Task: estimate the PBE result for SnSiC2 (space group P6_3mc).
Answer: electron effective mass 0.32 m_e

Q: What does r²SCAN give for a two-dimensional structure of WSTe (two monolayers stacked with a 180° twist, sulfur over hollow sites) (remark: doubtful)?
A: The ionization potential is 3.17 eV.

Q: What does LDA give for Ge4S2TeSe (space group Pm) (superlattice period 1 + 1)?
A: The volume is 21.9 Å³/atom.

Q: What does PBE give for a two-dimensional structure of WSSe (2L, θ = 0°, S-over-hollow registry) (remark: doubtful)?
A: The electron affinity is 3.23 eV.

Task: estimate the r²SCAN result for Ta2Nb4C3N3 (space group Pc) (superlattice period 2 + 2).
Answer: density of states within about 0.4 eV of the Fermi level 0.510 states/eV per atom

Q: What does PET-OMAD-S (machine-learned potential) give for VNbAsP (space group Imm2)?
A: The shear modulus (Hill average) is 95.33 GPa, the Young's modulus (Hill average) is 240.1 GPa and the highest zone-centre vibration of the computed cell is 386.9 cm⁻¹.

Task: estimate the rev-vdW-DF2 result for TiNbTa2Si8 (space group C222) (2 + 2 superlattice).
Answer: calculated band gap 0.00 eV

Task: estimate the PBEsol result for In3AlPNSb2 (space group Pmm2) (1 + 1 superlattice).
Answer: density of states within about 0.4 eV of the Fermi level 0.288 states/eV per atom

Task: estimate the PBE+D3(BJ) result for a two-dimensional structure of platinum diselenide (PtSe2) (bilayer, parallel stacking, Se over Pt).
Answer: electron affinity 4.48 eV

Measurements on GaAs (sphalerite, F-43m) find a band gap of 1.43 eV (at Γ).
Q: What does GW (G0W0@PBE) give for wurtzite GaAs (space group P63mc)?
A: The calculated band gap is 1.18 eV.

Q: What does PET-OMAD-S (machine-learned potential) give for K2SnGeSb2 (space group P3m1) (superlattice period 2 + 2)?
A: The shear modulus (Hill average) is 14.15 GPa, the Young's modulus (Hill average) is 35.26 GPa, the Poisson's ratio (Hill average) is 0.246, the longitudinal speed of sound in a polycrystal is 3.145 km/s, the transverse speed of sound in a polycrystal is 1.826 km/s and the elastic Debye temperature is 187.2 K.

Task: estimate the HSE06@PBE result for a two-dimensional structure of Ga2TeSe (two monolayers stacked with a 180° twist, tellurium over hollow sites).
Answer: calculated smallest direct gap 1.645 eV

Task: estimate the r²SCAN result for MgZnSnSiO6 (space group R3) (superlattice period 1 + 1).
Answer: calculated band gap 3.32 eV

Measurements on Ga2AsP (alloy, F-43m) find a band gap of 2.0 eV (300 K).
Task: estimate the HSE06@PBE result for Ga2AsP (space group P-4m2) (3 + 3 superlattice).
Answer: calculated band gap 1.88 eV

Q: What does PBE+D3(BJ) give for a two-dimensional structure of PtClBr?
A: The density of states within about 0.2 eV of the Fermi level is 2.102 states/eV per atom.

Task: estimate the PBE result for AgCuAl (space group I4mm).
Answer: density of states within about 0.4 eV of the Fermi level 0.238 states/eV per atom